DFT results

PET-OMat-S (machine-learned potential) gives half-Heusler yttrium platinum antimonide ((001) biaxial strain, ε = -1%) a volume per atom of 23.9 Å³/atom. Experimentally, unstrained YPtSb (F-43m) has a volume of 23.05 Å³/atom (diffraction).
revTPSS gives NbAl2 (Fm-3m) a volume per atom of 19.8 Å³/atom.
DFT (PBEsol) predicts that Sr2HfTiO6 (P4/mmm) (-2.4% biaxial strain in the (001) plane) has a volume per atom of 12.3 Å³/atom.
DFT (PBE) gives Au3In2 (P-3m1) a volume per atom of 22.0 Å³/atom.
PBE+U gives Li2CdFeO3 (P4_2/mnm) a volume per atom of 12.5 Å³/atom.
rigid-ion Morse (force field) predicts that TiGeSiO6 (P2) (uniaxial [001] strain of -3.6%) has a volume per atom of 16.4 Å³/atom.
MACE-MPA-0 (machine-learned potential) gives BaCrSb2 (I4/mmm) (uniaxial [100] strain of -1.2%) a volume per atom of 30.9 Å³/atom.
MACE-MPA-0 (machine-learned potential) predicts that Co2Cu3Al3 (P-6m2) has a volume per atom of 13.2 Å³/atom.
EAM (force field) predicts that Au (gold) has a volume per atom of 16.9 Å³/atom. When Au (Fm-3m) is measured, the volume is 16.96 Å³/atom (diffraction).
CHGNet 0.3.0 (machine-learned potential) predicts that Ca2VNbO6 (P4/mmm) has a volume per atom of 12.7 Å³/atom.
DFT (r2SCAN) gives Ti4NbN5 (I4/m) a volume per atom of 9.8 Å³/atom.
DFT (PBE) predicts that Co3O4 (Fd-3m) (-0.75% uniaxial strain along [001]) (remark: doubtful) has a volume per atom of 9.3 Å³/atom. In the lab, unstrained Co3O4 (Fd-3m) shows a volume of 9.43 Å³/atom (301 K, diffraction).